Simulation summary

- orthorhombic Sn2SiGeS8 (Pmmm): MACE-MPA-0 (machine-learned potential) V/N 21.9 Å3/atom
- Au2I3 (R-3c), at 8 GPa: MACE-MPA-0 (machine-learned potential) V/N 27.5 Å3/atom
- monoclinic TaW5Mo2 (Pm), -2% biaxial strain in the (010) plane: MACE-MPA-0 (machine-learned potential) V/N 15.9 Å3/atom
- wurtzite cadmium selenide (P6_3mc): PBE+D4 V/N 28.8 Å3/atom; vs expt.: volume = 28.05 Å³/atom (diffraction)